Calculated properties

ThSi2 in P6/mmm / r²SCAN / volume 20.4 Å³ per atom [lab value: volume 19.35 Å³/atom (diffraction)]
hexagonal Ti3Mn3GaGe2 in P-62m / r²SCAN / density 6.33 g/cm³ / cohesive energy 4.35 eV/atom / states at Fermi level 0.40 per eV per atom
tetragonal BeSiS3 in P-42m / r²SCAN / lattice thermal conductivity in its best direction at 300 K by the Boltzmann equation in r2SCAN 13.15 W/(m K)
tetragonal Li5Ag2As in P4/mmm / r²SCAN / volume 15.3 Å³ per atom